According to PET-OMAD-S (machine-learned potential), Hf4Au4InGa3 (P-43m) (at 4 GPa) has a min. optical phonon freq. at Γ (imag. as negative) of 81.38 cm^-1.
At the optPBE-vdW level, Li2NbPO6 (R-3) shows a calculated minimum direct energy gap of 3.227 eV.
According to PBEsol, Ba3Mg5Ge4 (barium magnesium germanide) (P-43m, No. 215) has a largest normal-mode wavenumber at the simulation cell's Brillouin-zone center of 219.7 cm^-1.
At the v2-sregTM level, AgZnNO4 (I-4, No. 82) shows a CBM effective mass of 0.40 m_0.
At the r2SCAN level, B5N3As2 (Imm2, No. 44) shows a mass per unit volume of 4.689 g/cm³, a mean distance to the closest neighbouring atom of 1.648 angstrom, a length of lattice vector a of 2.926 angstrom, a b of 14.78 angstrom, a lattice constant c of 4.028 angstrom and an As-site bond length averaged over the 4 nearest neighbours of 1.994 angstrom.
According to TM, Ta5Al (Cmmm) has a cell volume per atom of 17.5 Å3/atom.
According to PBEsol+DMFT, Sr2PdPtAs2 (Pc) has a largest screened d-shell local moment in the paramagnetic phase of 0.014 μB, an instantaneous d-shell moment (maximum over sites) of 0.612 μB and a quasiparticle mass enhancement factor m*/mb of 1.004.
According to PBEsol+DMFT, the Mn-Fe compound Mn2Fe3 (Fmmm, No. 69) (under 12 GPa) has a largest screened d-shell local moment in the paramagnetic phase of 1.492 μB, an instantaneous d-shell moment (maximum over sites) of 2.201 μB and a quasiparticle mass enhancement factor m*/mb of 3.227.
According to PBEsol, Ni6Zn2C (nickel zinc carbide) (Fm-3m, No. 225) has a Poisson's ratio (Voigt–Reuss–Hill average) of 0.320, a longitudinal wave speed cL in a polycrystal of 6.109 km s⁻¹, a transverse sound velocity vt of the polycrystalline aggregate of 3.145 km s⁻¹ and a Debye temperature ΘD from the average sound velocity of 480.5 K.
According to r2SCAN, SrGaSb (strontium gallium antimonide) (P3m1, No. 156) has a CBM effective mass of 0.28 m_0.
According to HSE06, Rb2CaThO4 (rubidium calcium thorium oxide) (P2/m, No. 10) (+3.6% (010) biaxial strain) has a calculated band gap Eg of 4.28 eV.
At the PBEsol level, the Zr-Cu-Al compound ZrCuAl5 (P4/mmm, No. 123) shows a ρ(300 K) of 30.2 μΩ-cm.
According to HSE06, FeI4 (iron iodide) (Cmmm, No. 65) has a magnetic moment of 0.00 μB per atom.
At the r²SCAN+rVV10 level, the Cu-In compound Cu5In (P-62m, No. 189) shows a mean density of states in a window of roughly ±0.2 eV centred on EF of 0.285 states/eV per atom.
According to rMS-RPBEl, the Y-Pd compound YPd (Cmcm, No. 63) has a cell volume per atom of 22.6 Å3/atom.
At the PBEsol level, Mg3ZnSe4 (magnesium zinc selenide) (P-43m, No. 215) shows a cell volume per atom of 25.2 Å3/atom.
At the r²SCAN+D3(BJ) level, Sb4O2S2TeSe (Cm, No. 8) (uniaxial ε_[010] = +2%, ε⊥ = 0) shows a mean distance to the closest neighbouring atom of 2.321 angstrom, a shortest bond length from S to its first coordination sphere of 2.423 angstrom and a maximum first-shell bond length around sulfur of 2.432 angstrom.
According to LDA (VWN), the Ta-Ti-W compound TaTiW8 (P-1, No. 2) has a mean density of states in a window of roughly ±0.4 eV centred on EF of 0.507 states/eV per atom.
At the r2SCAN level, ZnTlAsSe (R3m, No. 160) shows a calculated band gap Eg of 0.00 eV.
According to LDA, TiMnTe4 (titanium manganese telluride) (P-3m1, No. 164) (under 1.5 GPa) has a calculated band gap Eg of 0.00 eV.
At the PBEsol level, MgV2O6 (magnesium vanadium oxide) (C2/m, No. 12) (under biaxial strain of +1.6% in the (001) plane, other dimensions fixed) (remark: doubtful: this method may have relaxed the cell to another structure than the given one) shows a min. optical phonon freq. at Γ (imag. as negative) of 75.59 cm^-1 and an average high-frequency dielectric constant of 4.032.
According to rigid-ion Morse (force field), LiNbO3-type MgSiO3 has a min. optical phonon freq. at Γ (imag. as negative) of 200.7 cm^-1.
According to EAM (force field), the Ag-Cu-Ni compound Ag8CuNi (Cmmm, No. 65) (+1.5% (001) biaxial strain) has a strain energy of 1.938 meV atom⁻¹ and a ⟨σ∥⟩ (tension positive) of 1.220 GPa.
According to vdW-DF-cx, SnGe (tin germanide) (C2/m, No. 12) (under 8 GPa) has a mean density of states in a window of roughly ±0.2 eV centred on EF of 0.015 states/eV per atom.
When unstrained Cu2ZnSnSe4 (I-4) is measured, the highest zone-centre phonon is 236 cm⁻¹ (powder, Raman). At the r2SCAN level, kesterite Cu2ZnSnSe4 (+1.5% shear, axes [110] and [001]) (remark: without LO-TO splitting) shows a maximum zone-center phonon frequency (no LO-TO splitting) of 226 cm^-1.
According to HSE06, RbCsS (rubidium cesium sulfide) (P4/nmm, No. 129) has a calculated minimum direct energy gap of 2.830 eV.
At the r2SCAN level, Ga2Al2B2Sb3P3 (C2) shows a calculated band gap Eg of 0.62 eV.
According to r2SCAN, the Hf-Nb-Pt compound HfNb2Pt (P4_2/mmc, No. 131) (at the lattice parameters of TiNb2Pt) has a phonon resistivity ρph perpendicular to c at room temperature of 43.36 μΩ-cm, a ρc (phonon-limited, 300 K) of 20.30 μΩ-cm, a λ of 0.339 and a 300 K electron mean free path of 5.858 nm.
According to TM, CsLiCdSe2 (cesium lithium cadmium selenide) (I-4m2, No. 119) has a calculated band gap Eg of 1.97 eV.
Measurements on Ga0.5In0.5Sb (alloy, F-43m) find a band gap of 0.34 eV. At the PBEsol level, InGaSb2 (indium gallium antimonide) (R3m, No. 160) shows a calculated band gap Eg of 0.00 eV.
At the MACE-MPA-0 (machine-learned potential) level, GaAlBN3 (Imm2, No. 44) (remark: without LO-TO splitting) shows a maximum zone-center phonon frequency (no LO-TO splitting) of 911 cm^-1.
In experiments on LiTaO3 (R3c), the electronic permittivity is 4.497 (single crystal, in the basal plane, 300 K, polarized infrared reflectivity) and the refractive index is 2.175 (single crystal, at 589 nm). At the r²SCAN+D3(BJ)-ATM level, LiTaO3 (lithium tantalum oxide) (C2/m, No. 12) shows a min. optical phonon freq. at Γ (imag. as negative) of 40.14 cm^-1, an average high-frequency dielectric constant of 3.864 and a n_avg (long-wavelength limit, mean over directions) of 1.966.